| Formula | Space group | Functional | Remark | ΔHf [eV per atom] | expt. |
|---|---|---|---|---|---|
| MoIr3Pt4 | No. 139 | WC | doubtful: it includes the strain energy of another functional's geometry | -0.05 | - |
| La2Li3AlSn4 | No. 115 | PBEsol+D3 | doubtful: it includes the strain energy of another functional's geometry | -0.64 | - |
| LaW2Si2C | No. 123 | DFT-r2SCAN | - | -0.44 | - |
| Sr3Y2Cu2O5Se2 | No. 139 | DFT-PBEsol | - | -2.37 | - |
| MgMnRu4Ga2 | No. 123 | DFT (LDA) | - | -0.13 | - |
| Mn3Ga | No. 225 | DFT (LDA) | not the ground state; doubtful: it includes the strain energy of another functional's geometry | 0.53 | - |
| C8H6O2 | No. 14 | r²SCAN+D3(BJ) | - | -0.17 | - |
| MgInB4 | No. 191 | DFT-PBEsol | - | 0.20 | - |
| PtCu3 | Pmm2 | DFT-PBEsol | - | -0.09 | PtCu3 (Pm-3m): formation enthalpy -43.19 kJ/mol (powder, direct synthesis calorimetry) |
| Ti3Ru4Zn | No. 166 | DFT-r2SCAN | - | -0.66 | - |
| CaRhAs | No. 131 | r²SCAN-L | - | -0.38 | - |
| YNiAl4Ga2 | No. 166 | r²SCAN+rVV10 | - | -0.40 | - |